DFT results

GFN1-xTB (tight binding) predicts that Ga4Al3NP6 (space group #160) has a volume of 20.7 Å^3/atom.

BLYP+D3(BJ) predicts that ordered AlSe0.5S0.5 (space group #10) has a volume of 22.7 Å^3/atom.

HSE06+D3(BJ) gives ZrSnPtSe6 (space group Cm) a volume of 22.5 Å^3/atom.

DFT (r2SCAN) predicts that TaNbNi2Ga2 intermetallic (space group #115) has a volume of 15.5 Å^3/atom.

WC gives Rb3Sc2AlSb3H3 (space group #146) a volume of 28.8 Å^3/atom.

PET-MAD-S 1.6 (machine-learned potential) predicts that K4Au4SeS3 (space group #6) has a volume of 31.8 Å^3/atom.

DFT (r2SCAN) predicts that Ti2Ge2O7 (space group #12) (remark: doubtful: it relaxed to a cell whose proportions differ from the given one's by over 8%) has a volume of 11.9 Å^3/atom.

DFT (LDA) predicts that RbK3Tl2I6 (rubidium potassium thallium iodide) (space group #5) has a volume of 40.6 Å^3/atom.

rMS-RPBEl predicts that α-TiAu has a volume of 16.8 Å^3/atom. When TiAu (Pm-3m) is measured, the volume is 17.23 Å³/atom (diffraction).

mBEEF predicts that SrRu2SiP (space group #107) has a volume of 18.1 Å^3/atom.

DFT (r2SCAN) gives Cu2ZnZrSe4 (copper zinc zirconium selenide) (space group #82) a volume of 23.1 Å^3/atom.

PET-OMAD-S+D3(BJ) (machine-learned potential) gives Zn2STe (space group R3m) a volume of 22.7 Å^3/atom.

hybrid DFT (HSE06) gives Sn2Si2CGe3 (space group #38) a volume of 21.5 Å^3/atom.

DFT-PBEsol predicts that Zn3HgSe4 (space group Amm2) has a volume of 25.2 Å^3/atom.

TM predicts that NiZnAl intermetallic (space group #131) has a volume of 14.5 Å^3/atom.

hybrid DFT (HSE06) gives Hg3Mg4Se7 (mercury magnesium selenide) (space group #146) a volume of 27.6 Å^3/atom.